Computed values

When a (11-20)-oriented hexagonal CuNiSiSr surface in P-6m2, no. 187 (4.0 Å thick) is calculated with HISS (remark: doubtful: it includes the strain energy of another functional's geometry), the surface formation energy is 1.11 J/m2.
We ran optB88-vdW on Au substituting for Pt (Au<sub>Pt</sub>) in cubic Hf<sub>6</sub>PtSn in Pm-3, no. 200 (1/4 substitution) and found that its N(E) within ~0.4 eV of E<sub>F</sub> is 0.930 states/eV per atom.
When monoclinic AlInN<sub>4</sub>ScY in P2/m, no. 10 is calculated with r²SCAN+rVV10, the harmonic mean of the directional hole effective masses is 0.833 m0 and the excess enthalpy over a mechanical mixture of P2/m YSc<sub>2</sub>InN<sub>4</sub> and P2/m YAl<sub>2</sub>InN<sub>4</sub> is 15.12 meV/atom.
When a neutral Al monovacancy (V<sub>Al</sub>) (next to 3 As and 1 Sb) in monoclinic AlAs<sub>2</sub>Ga<sub>2</sub>Sb in Pm, no. 6 (relative to the pure elements, supercell of 24 atoms) is calculated with HSE06 (remark: doubtful: it includes the strain energy of another functional's geometry), the energy of formation is 3.95 eV.
When a (110)-oriented cubic CaMgYZn surface in F-43m, no. 216 (5.2 Å thick) is calculated with MS1, the N(E) within ~0.2 eV of E<sub>F</sub> is 0.645 states/eV per atom.
We ran PBEsol on cubic As<sub>2</sub>Ba<sub>4</sub>S in Fd-3m, no. 227 and found that its average volume per atom is 42.6 Å^3/atom.
We ran DD-RSH-CAM on Te substituting for Br (Te<sub>Br</sub>) in hexagonal BrCl<sub>2</sub>Rb in P6<sub>3</sub>/mmc, no. 194 (1/8 substitution) (remark: doubtful) and found that its calculated largest spacing between adjacent energy levels near the Fermi level is 3.490 eV.
When a neutral La monovacancy (V<sub>La</sub>) in orthorhombic Al<sub>2</sub>LaLuO<sub>6</sub> in Imm2, no. 44 (40 atoms per supercell) is calculated with r2SCAN, the M<sub>tot</sub> per cell is 3 μB and the highest spin magnetic moment among all atomic sites is 0.629 μB.
When N substituting for O (6-fold site) in tetragonal SrTiO3 in I4/mcm (1 in 24) is calculated with r²SCAN+D3(BJ), the M<sub>tot</sub> per cell is 1 μB and the highest spin magnetic moment among all atomic sites is 0.555 μB.
When a (11-20)-oriented rhombohedral AlAs<sub>4</sub>BGa<sub>2</sub> surface in R3m, no. 160 (5.8 Å thick) is calculated with sX-LDA, the calculated electronic band gap is 0.50 eV.
When F substituting for N (F<sub>N</sub>) in cubic NTi<sub>4</sub> in Pm-3m, no. 221 (F doping level: 25%) is calculated with r2SCAN, the lattice parameter a is 4.175 Å, the average distance from the impurity site to the 6 nearest atoms is 2.157 Å and the relative change in volume per atom is 1.225 %.
When a (0001)-oriented hexagonal Co<sub>4</sub>Ni<sub>3</sub> surface in P6<sub>3</sub>/m, no. 176 (7.9 Å thick) is calculated with PET-OMat-S (machine-learned potential), the surface formation energy is 2.06 J/m2.
When monoclinic Au<sub>3</sub>Cu<sub>6</sub>Zn<sub>2</sub> in C2/m, no. 12 is calculated with r2SCAN, the N(E) within ~0.4 eV of E<sub>F</sub> is 0.265 states/eV per atom and the excess enthalpy over a mechanical mixture of C2/m Au<sub>3</sub>Cu<sub>8</sub> and C2/m Au<sub>3</sub>Zn<sub>8</sub> is -40.62 meV/atom.
When a (100)-oriented orthorhombic O<sub>2</sub>SrZn surface in Pnma, no. 62 (14.5 Å thick) is calculated with HSE03 (remark: doubtful: the cells may differ in a second way, such as a distortion that only some of them made, so their differences needn't come from the stated change), the calculated minimum direct band gap is 2.252 eV. In the lab, O2SrZn (Pnma) shows a band gap of 3.95 eV (nanostructure, optical absorption edge).
When tetragonal CaIr<sub>4</sub>Si<sub>2</sub> in P4<sub>2</sub>/mnm, no. 136 is calculated with rev-vdW-DF2, the N(E) within ~0.4 eV of E<sub>F</sub> is 0.636 states/eV per atom.
We ran r2SCAN on BaZnO2 in P3121 and found that its average volume per atom is 16.8 Å^3/atom. As measured, it has a volume of 17.00 Å³/atom (diffraction).